DFT results

monoclinic VTi3Si4 (Pm) / PBE (remark: doubtful: it includes the strain energy of another functional's geometry) / enthalpy of formation: -0.67 eV atom⁻¹
CsCl-type ScMg, uniaxially strained by +1.6% along [110] / PBE / cell volume per atom: 23.5 Å³/atom
K3TaO8 (I-42m), +0.75% biaxial strain in the (001) plane / r2SCAN (remark: without LO-TO splitting) / top zone-centre optical mode: 901 cm-1; vs experimental value: unstrained K3TaO8 (I-42m): highest zone-centre phonon = 833 cm⁻¹ (powder, room-temperature Raman)
In2Ga3AlAs6 (P1), +1.2% biaxial strain in the (001) plane / PET-OMAD-S (machine-learned potential) / E(ε) − E(0): 2.781 meV atom⁻¹ / average in-plane stress (tensile positive): 1.513 GPa
orthorhombic Mo2TaCN2 (Amm2) / MACE-MPA-0 (machine-learned potential) / bulk modulus B: 402 GPa
tetragonal NiPb2N2 (I4/mmm) / rev-vdW-DF2 / cell volume per atom: 17.4 Å³/atom
trigonal PtTiS2Se2 (P-3m1), (0001) plane strained biaxially by +1% / rev-vdW-DF2 / cell volume per atom: 20.5 Å³/atom
cubic AuCo3 (Pm-3m), uniaxially strained by +3% along [111] / PET-OMat-S (machine-learned potential) / E(ε) − E(0): 9.601 meV atom⁻¹ / uniaxial stress (+ tensile, − compressive): 7.949 GPa